Computed values

compound, space group, case, functional, result, measured
ScNi4In, F-43m, -, r2SCAN, density 8.21 g/cm³; energy above competing phases -54 meV/atom; cohesive energy 4.57 eV/atom; states at Fermi level 0.74 per eV per atom, -
Be2SiC2(102) surface, P42/nmc, -, r2SCAN, ionization energy 3.8 eV, -
Ta3W2Ni4, P4/mmm, -, r2SCAN, density 14.94 g/cm³; energy above competing phases 16 meV/atom; cohesive energy 6.73 eV/atom; states at Fermi level 0.40 per eV per atom, -
Li20Al4H7F25, R3, -, HSE06, computed band gap 6.3 eV, -
Pt2Bi, P63/mmc, -, r2SCAN+rVV10, volume 19 Å³ per atom, -
InAl2N3, P63mc, -, r2SCAN+rVV10, density 4.87 g/cm³; cohesive energy 5.14 eV/atom, -
Mg2PtGa(210) surface, Fm-3m, -, r2SCAN, work function 3.8 eV, -
MnNi3Pt4, I4/mmm, -, r2SCAN, largest atomic moment 3.92 μB; magnetisation 0.86 T; size of the spin polarisation at Fermi level 51 %; lead of parallel spins over the best other order 15 meV per magnetic atom, -
calcite LuBO3(01-12) surface, -, -, r2SCAN, surface energy 1.1 J/m², -
AcCuSb2(116) surface, I4/mmm, -, r2SCAN+rVV10, work function 3.4 eV, -
Rb3La2AuS4, R-3m, -, r2SCAN, formation energy -1.8 eV per atom, -
orthorhombic CaTiO3(112) surface, -, -, r2SCAN, surface energy 1.2 J/m², -
HfTa2Nb2W12Os2(100) surface, Cmmm, -, r2SCAN, surface energy 3.2 J/m², -
ReGe2, C2/m, -, r2SCAN, volume 16 Å³ per atom, -
MgZr3C2N2, R-3m, -, r2SCAN, shear modulus 146 GPa; Young's modulus 354 GPa, -
BiSc4IrSb4I30, P1, point defect Mg_Sc, "the study of a defect (r2SCAN+rVV10, along one configuration coordinate)", defect's Huang-Rhys factor 13.1; room-temperature width of the acceptor's emission band 0.26 eV, -
Ac4Ti3O12, R-3, (0001) surface, r2SCAN, ionization energy 5.1 eV, -
inverse trirutile Cr2WO6, P42/mnm, -, r2SCAN, volume 10 Å³ per atom, volume = 10.28 Å³/atom (diffraction)
Sr2YNbO6(110) surface, P21/c, -, r2SCAN, surface energy 1.2 J/m², -
Cs4GeO4, C2/c, -, HSE06, magnetic moment 0.0 μB per atom, -
Mn6Ti2N7, P4/mmm, -, r2SCAN, magnetic moment 0.5 μB per atom, -
BeSiAs2, P-4m2, -, r2SCAN, shear modulus 64 GPa; Young's modulus 154 GPa, -
Ge2SeS, Pmc21, -, G0W0@r2SCAN (with r2SCAN's spin-orbit coupling added), computed least direct gap by G0W0 with spin-orbit coupling 1.76 eV; computed excess of the least direct gap over the band gap by G0W0 with spin-orbit coupling 0.00 eV, -
MnIr2Cu, P4/nmm, -, r2SCAN, density 15.82 g/cm³; energy above competing phases 75 meV/atom; cohesive energy 5.50 eV/atom; states at Fermi level 0.65 per eV per atom, -
FeNi3, P63/mmc, -, r2SCAN, formation energy -0.1 eV per atom, -
GdIn3Ga8F36, P3, -, HSE06, computed band gap 7.2 eV, -
BaCu6Si2, Cmcm, (100) surface, r2SCAN, work function 3.5 eV, -
Mg5VO6(131) surface, C2/m, -, r2SCAN+U, ionization energy 2.4 eV, -
Co10Ni3Si30, R-3m, -, r2SCAN, energy above competing phases 26 meV/atom; states at Fermi level 0.23 per eV per atom, -
Ni8CoGe7Te8O48, P312, -, r2SCAN+U, formation energy -1.4 eV per atom, -
Ti4O(011) surface, Pmmm, -, r2SCAN, surface energy 2.2 J/m², -
ZrNbC2(100) surface, Fd-3m, -, r2SCAN, surface energy 1.6 J/m², -